Computed values

| Crystal | Space group | Case | Theory | Result | experiment |
|---|---|---|---|---|---|
| Zr₅Sn₃C | P6₃/mcm | - | GGA-PBE | volume per atom 20.4 Å^3/atom | volume 19.82 Å³/atom (diffraction) |
| KGdRu4P4 | P4/mmm | - | r²SCAN | net magnetic moment μ 0.00 μ_B/atom | - |
| AgSnF8 | Cm | - | GGA-PBE | net magnetic moment μ 0.00 μ_B/atom | - |
| LaIr2Si2 | I4/mmm | - | r²SCAN | crystallographic density D_x 10.90 g/cc; energy relative to competing phases -87 meV per atom; energy of cohesion 6.63 eV per atom; density of states at the Fermi energy 0.31 per eV per atom | - |
| LaCo | R-3m | double counting: fixed, kelvin: 600 | PBEsol+DMFT at 600 K with a fixed double counting | magnetic-ion share of the DMFT DOS at the gap edge where that share is smaller (0 if gapless or if a wide band sets the gap) 0.0 % | - |
| Ni5In2Si6O20 | P-1 | - | r2SCAN+U | highest magnetic moment on any atom 1.71 μ_B; μ_0M_s 0.00 T; E(lowest non-FM order) − E(FM) -1 meV per magnetic atom | - |
| GdBi₂O₄Cl | P4/mmm | - | r²SCAN | net magnetic moment μ 0.00 μ_B/atom | - |
| Pr5Th3S6 | R-3m | no spin | r2SCAN+rVV10 | formation energy per atom -1.80 eV per atom | - |